DFT (r2SCAN) predicts that GaMgCa (No. 189) has a V/N of 24 A^3/atom.
DFT (r2SCAN) gives Al$_8$Pd$_4$Y (No. 139) a V/N of 16 A^3/atom.
r2SCAN+U gives BaSrFe2O6 (R-3m) a V/N of 13 A^3/atom.
r2SCAN+rVV10 gives BiRhZr (No. 216) a V/N of 22 A^3/atom.
DFT (PBEsol) predicts that Pd$_2$TlSe$_3$ (No. 166) has a V/N of 23 A^3/atom.
DFT (PBEsol) gives Rh14Cu6Sn9 (C2/m) a V/N of 15 A^3/atom.
r2SCAN+rVV10 gives SnNa$_2$Se$_3$ (No. 9) a V/N of 30 A^3/atom.
DFT (r2SCAN) predicts that TiTaMoB6 (P-6m2) has a V/N of 9 A^3/atom.
DFT (PBE) gives Sr2Pt2Al (Immm) a V/N of 24 A^3/atom.
When Bi2TbO4Cl (P4/mmm) is measured, the volume is 16.63 Å³/atom (diffraction). DFT (r2SCAN) gives Bi$_2$TbO$_4$Cl (No. 123) a V/N of 17 A^3/atom.
r2SCAN+rVV10 gives YCs$_3$I$_6$ (No. 148) a V/N of 53 A^3/atom.
In experiments on MgAu3 (Cmcm), the volume is 16.92 Å³/atom (diffraction). DFT (r2SCAN) predicts that MgAu3 (P63/mmc) has a V/N of 17 A^3/atom.
DFT (PBEsol) gives SrCu (P63/mmc) a V/N of 30 A^3/atom.
DFT (r2SCAN) gives ThLu$_3$P$_4$ (No. 221) a V/N of 22 A^3/atom.
DFT (r2SCAN) gives Pt$_5$TiP (No. 123) a V/N of 15 A^3/atom.
DFT (r2SCAN) gives Sn$_2$Cu$_8$S$_9$ (No. 1) a V/N of 19 A^3/atom.